DFT results

1. cubic ZnTe, +1% uniaxial strain along [111]: PET-OMat-S (machine-learned potential) mean lattice thermal conductivity at 300 K 12.98 W/(m K), lattice thermal conductivity across the c axis at 300 K 12.95 W/(m K), lattice thermal conductivity along the c axis at 300 K 13.05 W/(m K), mean lattice thermal conductivity at 300 K with a single isotope of each element 13.35 W/(m K) [measured: unstrained ZnTe (F-43m): thermal conductivity 18 W/(m K) (300 K), thermal conductivity 0.18 W/(cm K) (300 K, lattice part); unstrained ZnTe (cubic, F-43m): thermal conductivity 0.18 W/(cm K), or 18 W/(m K) (300 K)]
2. As2 P3 Ta5 (P$\bar{6}$m2): DFT (r2SCAN) (remark: doubtful) resistivity at 300 K 23.4 μΩ cm
3. Li1 Na2 P1 Se4 (I$\bar{4}$): DFT (r2SCAN) (remark: without LO-TO splitting) top optical phonon 423 cm⁻¹
4. Sc1 Si2 (P6/mmm): MACE-MPA-0 (machine-learned potential) lowest optical phonon at the zone centre (negative if imaginary) 127.4 cm⁻¹
5. Ca4Sc6O13 (I-43m): HSE12s mean electron mass 0.56 electron masses
6. LiSrSb (P4/nmm): DFT (PBEsol) bulk modulus 36 GPa
7. Ca1 Cu1 Sn1 (P4/nmm): r2SCAN+rVV10 energy of formation -0.48 eV per atom
8. Ge2 Hf1 La1 Pt2 (P$\bar{3}$m1): DFT (PBEsol) density of states within about 0.2 eV of the Fermi level 0.465 states/eV per atom, shear modulus (Hill average) 54.74 GPa, Young's modulus (Hill average) 144.2 GPa, elastic constant C11 254.4 GPa, elastic constant C12 119.9 GPa, elastic constant C13 81.93 GPa
9. Mg1 Mn1 Pt2 Sr1 (I$\bar{4}$m2): PET-OMat-S (machine-learned potential) (remark: not the ground state) energy of formation -0.61 eV per atom
10. Al1 Mn1 Si1 (I4mm): DFT (PBEsol) energy of formation -0.48 eV per atom
11. Ga2 In2 N5 Y1 (Imm2): DFT (PBEsol) (remark: doubtful: two programs disagree under PBEsol) mean electronic relative permittivity 7.878, long-wavelength refractive index (mean over directions) 2.807
12. Cu2 Ga2 Lu1 Zr1 (P$\bar{6}$m2): BEEF-vdW density of states within about 0.2 eV of the Fermi level 0.664 states/eV per atom
13. Al4 Bi3 Ga2 P3 (P$\bar{4}$m2): r2SCAN+D4 volume 25.5 Å³ per atom
14. B1 Br1 O3 Sn2 (P321): TPSS volume 19.7 Å³ per atom
15. Bi4 Ge1 Te7 (P$\bar{3}$m1), -3% biaxial strain in the (0001) plane: r2SCAN+rVV10 strain normal to the (0001) plane 3.244 %
16. CsLi2Sb (R-3m): AM05 volume 32.3 Å³ per atom